Q: What does DFT (r2SCAN) give for the Bi$_3$Sn$_2$Au$_4$(100) surface in C2/m (11.8-Å-thick slab)?
A: The calculated energy gap is 0.00 eV.

Experiment gives La2Ni2In (P4/mbm) a band gap of 0 eV (a metal, no gap).
Task: estimate the DFT (PBEsol) result for La2Ni2In in P4/mbm.
Answer: calculated energy gap 0.00 eV

Q: What does hybrid DFT (HSE06) give for the Cu$_3$Co$_2$Ti$_3$(10$\bar{1}$0) surface in P$\bar{6}$2m (5.6-Å-thick slab)?
A: The calculated energy gap is 0.00 eV.

Task: estimate the hybrid DFT (HSE06) result for the (010) surface of Rh3CuZn2 in Cmmm (6.3 Å film).
Answer: calculated energy gap 0.00 eV

Q: What does OFR2 give for Co3GaAl3 in R-3m?
A: The calculated energy gap is 0.00 eV.

Q: What does hybrid DFT (HSE06) give for the TlSrO$_2$Br(010) surface in P2$_1$/m (4.4-Å-thick slab)?
A: The calculated energy gap is 3.96 eV.

Q: What does PBEsol+DMFT give for Ta2Ti3C5 in Immm?
A: The calculated energy gap is 0.00 eV.

Q: What does optPBE-vdW give for the AlCu$_2$Ti(10$\bar{1}$0) surface in P6$_3$/mmc (7.1-Å-thick slab)?
A: The calculated energy gap is 0.00 eV.

In the lab, bulk Ga2O3 (β, C2/m) shows an optical gap of 4.7 eV (single crystal, (100) face, UV transmission).
Task: estimate the DFT (r2SCAN) result for the Ga$_2$O$_3$(100) surface in Pbcn (3.7-Å-thick slab).
Answer: calculated energy gap 2.42 eV

Q: What does DFT (r2SCAN) give for the PtFeTa$_4$(101) surface in P4/mcc (5.9-Å-thick slab)?
A: The calculated energy gap is 0.00 eV.

Task: estimate the vdW-DF-C09 result for the KGeF$_2$Cl(010) surface in P2$_1$/m (8.8-Å-thick slab).
Answer: calculated energy gap 3.67 eV

Q: What does HSE12+SOC give for a (110)-oriented film of InZnSr$_4$ (around 8 angstroms thick, outermost indium swapped out for aluminum)?
A: The calculated energy gap is 0.00 eV.